Within HSE, MgB2C2 (space group Cmce, #64) is found to have a computed band gap of 1.88 eV.

Within HSE, BePN2 (space group C2/m, #12) is found to have a computed band gap of 4.27 eV.

pyrochlore bismuth pyrotitanate was studied in HSE, where its computed band gap equals 3.92 eV. Experimentally, it has a band gap of 2.8 eV (pyrochlore, approximate).

Ba2NiSeO6 (space group P6_3mc, #186) was studied in r2SCAN+U, where its computed band gap equals 2.36 eV.

Ba4Bi2O9 (space group P2_1/c, #14) was studied in HSE, where its computed band gap equals 1.63 eV.

NaAgF2 (space group R-3m) was studied in GW (G0W0@HSE06), where its computed band gap equals 5.24 eV.

BaMnFe3ScO8 (space group P3, #143) was studied in r2SCAN+U, where its computed band gap equals 2.39 eV.

Ba2InF7 (space group C2/c, #15) was studied in r²SCAN, where its computed band gap equals 6.26 eV.

Mo3Al4B2 (space group P-1, #2) was studied in r²SCAN, where its computed band gap equals 0.00 eV.

MnInO(AsO4) (space group P2_1/c, #14) was studied in r2SCAN+U+rVV10, where its computed band gap equals 1.29 eV.

Al2C (space group P21/c) was studied in r²SCAN, where its computed band gap equals 0.00 eV.

Within r²SCAN, silicon disulfide (space group P4_2/nmc, #137) is found to have a computed band gap of 2.00 eV.

dysprosium vanadate (space group P2_1/c, #14) was studied in HSE (remark: 4f levels left out), where its computed band gap equals 4.90 eV. In experiments on DyVO4 (I41/amd), the optical gap is 3.72 eV (roughly, at an unstated temperature, by diffuse reflectance, on a polycrystal).

Within r²SCAN, MgTa2Mn (space group P4/mmm) (no spin) is found to have a computed band gap of 0.00 eV.

Within r²SCAN, ScHfTi2CoPd11 (space group Amm2, #38) is found to have a computed band gap of 0.00 eV.

Within an optimally tuned hybrid with spin-orbit coupling, lithium tetraiodoindate (space group P2_1/c, #14) is found to have a computed band gap of 4.06 eV.

Within HSE, Nb2VS4 (space group Pmmn) is found to have a computed band gap of 0.00 eV.

Within r2SCANh, LiSr3OsO6 (space group R-3c) is found to have a computed band gap of 2.51 eV.

MgSi(BO3)2 (space group R-3) was studied in HSE, where its computed band gap equals 7.80 eV.

Within HSE, SrOs2O6 (space group R32, #155) is found to have a computed band gap of 1.74 eV.

Within HSE, Cd3MnFe4Ga4S16 (space group P1, #1) is found to have a computed band gap of 2.29 eV.

AgZn2GaS4 (space group Pmn2_1, #31) was studied in HSE, where its computed band gap equals 2.90 eV.

Within HSE, BiOsO4 (space group C2/c, #15) is found to have a computed band gap of 1.53 eV.

Zr7NbCoPd8Pb8 (space group R3m, #160) was studied in r²SCAN, where its computed band gap equals 0.00 eV.

Within DD-r2SCANH, phosphorus oxynitride (space group P-6, #174) is found to have a computed band gap of 7.81 eV.

Zr6NS8O33F9 (space group P1, #1) was studied in HSE, where its computed band gap equals 2.92 eV.

Sc3O4 (space group P-3m1, #164) was studied in r²SCAN, where its computed band gap equals 0.00 eV.

FeSn2Sb (space group I4_1/acd, #142) was studied in r²SCAN, where its computed band gap equals 0.00 eV.

ScIn3S6 (space group P3m1, #156) was studied in r2SCAN+rVV10, where its computed band gap equals 1.09 eV.

Within r2SCAN+U, Ni3MnFeGaO8 (space group R3m, #160) is found to have a computed band gap of 0.67 eV.

Within HSE, Zr3Pt4Sb4 (space group Cm, #8) is found to have a computed band gap of 1.11 eV.

Within DD-RSH-CAM, aluminum thiophosphate (space group P-42c, #112) is found to have a computed band gap of 4.50 eV.